We ran r²SCAN on CaCu5-type lanthanum pentanickel in No. 191 and found that its near-Fermi-level density of states (DOS, window half-width ≈ 0.2 eV) is 0.706 states/eV per atom, its DOS spin polarization near EF is -57.59 % and its maximum atom-resolved spin moment is 0.451 μ_B.
We ran RPBE on Cd2NF in R-3m (+1.5% uniaxial strain along [0001], other dimensions held) and found that its near-Fermi-level density of states (DOS, window half-width ≈ 0.2 eV) is 0.128 states/eV per atom, its strain energy per atom is 0.832 meV per atom and its tension-positive uniaxial stress is 1.405 GPa.
When SnSi2CGe2 in P3m1 (at 4 GPa) is calculated with LDA, the near-Fermi-level density of states (DOS, window half-width ≈ 0.2 eV) is 0.314 states/eV per atom.
We ran rev-vdW-DF2 on Ge2InGaTe5 in P3m1 and found that its near-Fermi-level density of states (DOS, window half-width ≈ 0.2 eV) is 0.360 states/eV per atom.
When Ni3Co2Fe5 in No. 10 (-1% [010] uniaxial strain) is calculated with PBE, the near-Fermi-level density of states (DOS, window half-width ≈ 0.2 eV) is 0.959 states/eV per atom, the DOS spin polarization near EF is -36.15 % and the maximum atom-resolved spin moment is 2.519 μ_B.
We ran LDA on PbSrP in No. 187 (external pressure of 6 GPa) and found that its near-Fermi-level density of states (DOS, window half-width ≈ 0.2 eV) is 0.387 states/eV per atom and its average band velocity magnitude at EF is 6.271 10⁵ m/s.
When Ga3Ta in No. 139 is calculated with MS2, the near-Fermi-level density of states (DOS, window half-width ≈ 0.2 eV) is 0.187 states/eV per atom.
We ran PBE+D3 on CuSn4As3 in P-6m2 (on the lattice of CuCd4As3) and found that its near-Fermi-level density of states (DOS, window half-width ≈ 0.2 eV) is 0.505 states/eV per atom.
We ran PBE on ZrMoN2 in No. 187 (remark: doubtful) and found that its near-Fermi-level density of states (DOS, window half-width ≈ 0.2 eV) is 0.503 states/eV per atom.
When SnSeTe in No. 156 (fixed PtSeTe cell) is calculated with rSCAN, the near-Fermi-level density of states (DOS, window half-width ≈ 0.2 eV) is 0.348 states/eV per atom and the average band velocity magnitude at EF is 9.445 10⁵ m/s.
When TiSi in Cmmm (+2% uniaxial strain along [001]) is calculated with PBE, the near-Fermi-level density of states (DOS, window half-width ≈ 0.2 eV) is 0.559 states/eV per atom and the average band velocity magnitude at EF is 4.680 10⁵ m/s.
We ran r²SCAN on NbTiN2 in No. 123 (+0.5% [001] uniaxial strain) and found that its near-Fermi-level density of states (DOS, window half-width ≈ 0.2 eV) is 0.424 states/eV per atom and its average band velocity magnitude at EF is 8.516 10⁵ m/s.
When half-Heusler MnAuSb is calculated with r²SCAN (remark: not the ground state), the near-Fermi-level density of states (DOS, window half-width ≈ 0.2 eV) is 0.257 states/eV per atom, the average band velocity magnitude at EF is 5.425 10⁵ m/s, the DOS spin polarization near EF is -15.25 % and the maximum atom-resolved spin moment is 4.381 μ_B. In the lab, it shows an ordered moment of 4.2 μB (for Mn).
We ran PBE on Ru2MoHfN2 in No. 99 and found that its near-Fermi-level density of states (DOS, window half-width ≈ 0.2 eV) is 0.805 states/eV per atom.
We ran PBE+D3 on SnCuBaO4 in No. 107 (remark: doubtful) and found that its near-Fermi-level density of states (DOS, window half-width ≈ 0.2 eV) is 0.147 states/eV per atom.
When Al3In2NSb4 in No. 160 is calculated with r²SCAN, the near-Fermi-level density of states (DOS, window half-width ≈ 0.2 eV) is 0.116 states/eV per atom.
We ran revTPSS on AlCoAg2 in No. 156 and found that its near-Fermi-level density of states (DOS, window half-width ≈ 0.2 eV) is 0.542 states/eV per atom, its average band velocity magnitude at EF is 4.450 10⁵ m/s and its DOS spin polarization near EF is -32.60 %.
When LiPd in P-6m2 is calculated with PBE, the near-Fermi-level density of states (DOS, window half-width ≈ 0.2 eV) is 0.315 states/eV per atom, the average band velocity magnitude at EF is 7.440 10⁵ m/s, the direction-averaged Drude plasma frequency is 5.973 eV, the ħω_p,ab is 6.916 eV, the Drude plasma energy ħω_p along the c axis is 3.374 eV and the ⟨ρλ⟩ (orientational average) is 12.37 10⁻¹⁶ Ω m².
We ran PBE+D3(BJ) on MoPBr in No. 187 and found that its near-Fermi-level density of states (DOS, window half-width ≈ 0.2 eV) is 0.894 states/eV per atom.
We ran LDA on a 2D slab of VTiSe2Te2 and found that its near-Fermi-level density of states (DOS, window half-width ≈ 0.2 eV) is 0.693 states/eV per atom, its DOS spin polarization near EF is 29.56 % and its maximum atom-resolved spin moment is 0.800 μ_B.
We ran optB88-vdW on RhPt in P4/mmm and found that its near-Fermi-level density of states (DOS, window half-width ≈ 0.2 eV) is 1.882 states/eV per atom.
When AuO4I in No. 121 is calculated with PBE+D3(BJ), the near-Fermi-level density of states (DOS, window half-width ≈ 0.2 eV) is 0.233 states/eV per atom.
When TaZrC2 in No. 123 is calculated with PBEsol, the near-Fermi-level density of states (DOS, window half-width ≈ 0.2 eV) is 0.283 states/eV per atom, the average band velocity magnitude at EF is 7.438 10⁵ m/s, the shear modulus (VRH average) is 212.2 GPa, the Hill-averaged Young's modulus is 511.6 GPa, the second-order elastic constant C11 is 547.9 GPa and the second-order elastic constant C12 is 196.9 GPa.
We ran revPBE on γ-titanium monoaluminide in No. 123 and found that its near-Fermi-level density of states (DOS, window half-width ≈ 0.2 eV) is 0.908 states/eV per atom and its average band velocity magnitude at EF is 3.667 10⁵ m/s.
We ran rSCAN on AuB3P3 in No. 6 and found that its near-Fermi-level density of states (DOS, window half-width ≈ 0.2 eV) is 0.154 states/eV per atom.
When D022 titanium trialuminide (external pressure of 4.5 GPa) is calculated with LDA, the near-Fermi-level density of states (DOS, window half-width ≈ 0.2 eV) is 0.413 states/eV per atom and the average band velocity magnitude at EF is 4.712 10⁵ m/s.
We ran PBEsol on SiSn in No. 8 (-2% [010] uniaxial strain) and found that its near-Fermi-level density of states (DOS, window half-width ≈ 0.2 eV) is 0.101 states/eV per atom, its strain energy per atom is 3.134 meV per atom and its tension-positive uniaxial stress is -1.766 GPa.
We ran LDA on Ti3Zr2N5 in No. 12 (-1.5% isotropic strain within the (001) plane) and found that its near-Fermi-level density of states (DOS, window half-width ≈ 0.2 eV) is 0.371 states/eV per atom, its strain energy per atom is 8.948 meV per atom and its average in-plane stress (tensile positive) is -9.720 GPa.
When 1T-titanium(IV) selenide (external pressure of 4 GPa) is calculated with MS2, the near-Fermi-level density of states (DOS, window half-width ≈ 0.2 eV) is 0.267 states/eV per atom and the average band velocity magnitude at EF is 4.643 10⁵ m/s.
When SnInAg in No. 8 (+1% isotropic strain within the (010) plane) is calculated with RPBE, the near-Fermi-level density of states (DOS, window half-width ≈ 0.2 eV) is 0.442 states/eV per atom.
When B2NAs in No. 156 is calculated with PBEsol (remark: doubtful), the near-Fermi-level density of states (DOS, window half-width ≈ 0.2 eV) is 0.048 states/eV per atom.
When SnAgLiSb2 in No. 115 is calculated with PBEsol, the near-Fermi-level density of states (DOS, window half-width ≈ 0.2 eV) is 0.172 states/eV per atom.